DFT results

| crystal | symmetry | case | functional | remark | result | measured |
|---|---|---|---|---|---|---|
| CuO$_2$F | C222$_1$ | - | r2SCAN+rVV10 | - | density of states within about 0.2 eV of the Fermi level 0.146 states/eV per atom | - |
| MoSnSe$_3$Te | Pm | - | M06-SX | - | density of states within about 0.2 eV of the Fermi level 0.218 states/eV per atom | - |
| L12 Ir$_3$Sc | Pm$\bar{3}$m | at p = 2 GPa | WC | - | density of states within about 0.2 eV of the Fermi level 1.026 states/eV per atom; mean Fermi velocity 4.021 10⁵ m/s | - |
| GaCo$_3$Fe$_2$ | Cmmm | - | vdW-DF-cx | - | density of states within about 0.2 eV of the Fermi level 0.514 states/eV per atom; spin polarisation near the Fermi level -20.95 %; largest spin moment on one atom 2.698 μB | - |
| RuCr$_2$ | Fd$\bar{3}$m | - | DFT (LDA) | - | density of states within about 0.2 eV of the Fermi level 0.733 states/eV per atom | - |
| NbHfCGe | P$\bar{3}$m1 | at the lattice parameters of HfNbCSn | SOGGA | - | density of states within about 0.2 eV of the Fermi level 0.405 states/eV per atom | - |
| Sc3Cu | Pm-3m | - | optB88-vdW | doubtful: the average over energy may be far from the value at the Fermi level itself, and can even change the other way | density of states within about 0.2 eV of the Fermi level 1.722 states/eV per atom | - |
| Sc$_2$AsSb | P6$_3$/mmc | - | hybrid DFT (HSE06) | - | density of states within about 0.2 eV of the Fermi level 0.134 states/eV per atom | - |
| Nb5Mn | P4/mmm | +2% uniaxial strain along [100] | optB88-vdW | - | density of states within about 0.2 eV of the Fermi level 0.972 states/eV per atom | - |
| RuNb$_3$ | Cmcm | (001) plane strained biaxially by +3% | DFT (r2SCAN) | - | density of states within about 0.2 eV of the Fermi level 0.582 states/eV per atom; energy relative to the unstrained cell 25.53 meV/atom; mean in-plane stress, positive in tension 7.987 GPa | - |
| AlNi$_3$Ge$_2$ | P4/mmm | at p = 2.5 GPa | DFT (r2SCAN) | - | density of states within about 0.2 eV of the Fermi level 0.355 states/eV per atom | - |
| Nb2Co4Al3 | P-3m1 | - | DFT-PBEsol | - | density of states within about 0.2 eV of the Fermi level 0.660 states/eV per atom; spin polarisation near the Fermi level 28.45 %; shear modulus (Hill average) 51.92 GPa; Young's modulus (Hill average) 142.4 GPa; elastic constant C11 312.4 GPa; elastic constant C12 137.6 GPa | - |
| TaHfSi | P$\bar{6}$2m | at the lattice parameters of HfMoSi | DFT (LDA) | - | density of states within about 0.2 eV of the Fermi level 0.884 states/eV per atom | - |
| AlNiTi$_6$ | Pm$\bar{3}$ | (001) plane strained biaxially by +1% | optPBE-vdW | - | density of states within about 0.2 eV of the Fermi level 1.452 states/eV per atom; energy relative to the unstrained cell 1.579 meV/atom; mean in-plane stress, positive in tension 1.910 GPa | - |
| Ni2CuSn | Fm-3m | - | DFT (LDA) | - | density of states within about 0.2 eV of the Fermi level 0.506 states/eV per atom; mean Fermi velocity 6.575 10⁵ m/s | - |
| MoV$_3$C$_4$ | I4/mmm | - | DFT (r2SCAN) | - | density of states within about 0.2 eV of the Fermi level 0.545 states/eV per atom; shear modulus (Hill average) 221.3 GPa; Young's modulus (Hill average) 542.5 GPa; elastic constant C11 679.0 GPa; elastic constant C12 153.8 GPa; elastic constant C13 153.8 GPa | - |
| InZr$_6$Si | P$\bar{6}$m2 | - | SCAN | - | density of states within about 0.2 eV of the Fermi level 0.601 states/eV per atom | - |
| MoSi2-type AlCr$_2$ | - | uniaxial strain ε = +0.5% along [001] | r2SCAN+rVV10 | - | density of states within about 0.2 eV of the Fermi level 0.769 states/eV per atom; mean Fermi velocity 3.071 10⁵ m/s; energy relative to the unstrained cell 0.201 meV/atom; uniaxial stress, positive in tension 1.236 GPa | - |
| ZrRuSi | P-62m | +4.5% uniaxial strain along [11-20], other dimensions held | DFT (LDA) | - | density of states within about 0.2 eV of the Fermi level 0.520 states/eV per atom | - |
| Hf2ZrTiN4 | Pmmm | - | r2SCAN+rVV10 | - | density of states within about 0.2 eV of the Fermi level 0.358 states/eV per atom | - |
| NdCuSn3 | I4mm | - | rMS-RPBEl | not the ground state; doubtful | density of states within about 0.2 eV of the Fermi level 1.359 states/eV per atom; spin polarisation near the Fermi level 76.43 % | - |
| Ti6Ga2C | P4/mmm | - | DFT (r2SCAN) | - | density of states within about 0.2 eV of the Fermi level 0.947 states/eV per atom; shear modulus (Hill average) 82.06 GPa; Young's modulus (Hill average) 206.0 GPa; elastic constant C11 260.6 GPa; elastic constant C12 83.70 GPa; elastic constant C13 93.95 GPa | - |
| FePdS2 | P-6m2 | - | DFT (LDA) | - | density of states within about 0.2 eV of the Fermi level 0.819 states/eV per atom; mean Fermi velocity 2.906 10⁵ m/s; largest spin moment on one atom 0.000 μB | - |
| Zr5Ir4Co | P4/mmm | - | TASK | - | density of states within about 0.2 eV of the Fermi level 0.686 states/eV per atom; spin polarisation near the Fermi level 0.37 %; largest spin moment on one atom 1.506 μB | - |
| HgZn$_3$MnZr | R3m | - | DFT-PBEsol | - | density of states within about 0.2 eV of the Fermi level 0.452 states/eV per atom; spin polarisation near the Fermi level -33.10 %; largest spin moment on one atom 2.647 μB | - |
| TbSF | P4/nmm | - | DFT (LDA) | - | density of states within about 0.2 eV of the Fermi level 3.813 states/eV per atom; spin polarisation near the Fermi level -100 %; largest spin moment on one atom 5.876 μB | - |
| AlCo$_7$ | Fm$\bar{3}$m | (001)-plane biaxial strain: +2.25%, cell clamped out of plane | AM05 | - | density of states within about 0.2 eV of the Fermi level 1.427 states/eV per atom; spin polarisation near the Fermi level -61.18 %; largest spin moment on one atom 1.445 μB; energy relative to the unstrained cell 14.70 meV/atom; mean in-plane stress, positive in tension 9.398 GPa | - |
| D019 Fe$_3$Ge | - | (0001) plane strained biaxially by -1.2% | DFT-PBEsol | - | density of states within about 0.2 eV of the Fermi level 0.768 states/eV per atom; spin polarisation near the Fermi level -22.53 %; largest spin moment on one atom 2.062 μB; magnetocrystalline anisotropy (positive for an easy axis) 0.008 meV/atom; magnetocrystalline anisotropy per volume (positive for an easy axis) 0.116 MJ/m³; orbital moment of the most magnetic element 0.048 μB | unstrained Fe3Ge (hexagonal kagome, Mn3Sn type, P63/mmc): ordered moment = 2 μB (for Fe) |
| AlGa$_2$Ni$_4$Lu | R$\bar{3}$m | (10$\bar{1}$0)-plane biaxial strain: +1%, cell clamped out of plane | WC | - | density of states within about 0.2 eV of the Fermi level 0.481 states/eV per atom | - |
| BiZn$_2$CdSb | P$\bar{3}$m1 | (0001) plane strained biaxially by -1% | N12 | - | density of states within about 0.2 eV of the Fermi level 0.348 states/eV per atom; energy relative to the unstrained cell 1.586 meV/atom; mean in-plane stress, positive in tension -0.862 GPa | - |
| CaPtFeGe2 | I-4m2 | on the lattice of CaCuFeGe2 | DFT (r2SCAN) | - | density of states within about 0.2 eV of the Fermi level 0.377 states/eV per atom | - |
| BaPd5 | F-43m | - | DFT-PBEsol | - | density of states within about 0.2 eV of the Fermi level 0.758 states/eV per atom | - |